When the (102) surface of Ir4Ga8B (space group I41/acd) is calculated with r²SCAN (remark: on (102), nearest to Ir), the r2SCAN E_act for surface dissociation of H₂ (gas-phase initial state) is 0.06 eV and the H₂ dissociation TS energy (r2SCAN) is 0.06 eV.
When the (111) surface of Cu2BeSnS4 (space group I-42m) is calculated with r²SCAN (remark: may be polar), the specific surface energy is 0.54 J m⁻².
We ran r²SCAN on B₂FeNb₂ (space group P4/mbm, #127) and found that its maximum local magnetic moment is 2.34 Bohr magnetons, its magnetization is 0.00 T, its absolute value of the spin polarization at EF is 0.00 % and its lowest energy among non-FM spin configurations, referenced to FM is -50 meV per magnetic atom.
We ran r²SCAN on La3InO6 (space group R3) and found that its formation energy is -3.15 eV atom⁻¹.
We ran r²SCAN on the (331) surface of NiZnAs (space group F-43m) (no spin) and found that its specific surface energy is 1.09 J m⁻².
We ran r²SCAN+rVV10 on CsS₄ScZn₂ (space group P3̄m1, #164) and found that its magnetic moment per atom is 0.00 Bohr magnetons per atom.
When As₂CoFeTaTi (010) (space group Pmm2, #25) (spin-paired calculation) is calculated with r²SCAN, the specific surface energy is 2.38 J m⁻².
In the lab, AsFe2 (P4/nmm) shows a volume of 13.10 Å³/atom (diffraction). We ran OFR2 on AsFe₂ (space group P6̄2m, #189) and found that its average volume per atom is 12.2 Å3/atom.
We ran r²SCAN+rVV10 on Li₃NbS₄ (space group I4₁/amd, #141) and found that its shear modulus is 31 GPa and its E is 77 GPa.
We ran r²SCAN on Ga₃Li₃S₄SiTe₄ (space group P4̄, #81) and found that its mass per unit volume is 3.90 g/cm³ and its E_coh per atom is 3.44 eV atom⁻¹.
We ran HSE06+MBD-FI (on r²SCAN+U+rVV10's structures) on Fe₃H₂O₁₂Si₄ (space group P1, #1) (scheme: MBD-FI, parts: layers) and found that its HSE06 exfoliation energy per unit area with many-body dispersion (MBD-FI) is 10.2 meV/Å^2.
When CaMgO₈W₂ (space group C2/m, #12) is calculated with HSE06, the average volume per atom is 15.2 Å3/atom.
When Cd₄HgSe₅ (space group P3m1, #156) is calculated with r²SCAN+rVV10, the formation energy is -0.62 eV atom⁻¹.
When GeMo₂Nb₂S₈ (space group P2₁/c, #14) is calculated with r²SCAN+rVV10, the formation energy is -1.02 eV atom⁻¹.
Experimentally, O7Si2Y2 (P21/m) has a volume of 12.79 Å³/atom (diffraction). We ran r²SCAN on y-O₇Si₂Y₂ and found that its average volume per atom is 12.8 Å3/atom.
When the (11-23) surface of RhPd3Bi8 (space group R-3) is calculated with r²SCAN+rVV10, the specific surface energy is 0.84 J m⁻².